Calculated properties

NiAs-type SnCu, (0001) plane strained biaxially by -2.4% by SevenNet-l3i5 (machine-learned potential) -> average volume per atom 19 Å3/atom; vs experiment: unstrained SnCu (P63/mmc): volume 19.33 Å³/atom (diffraction)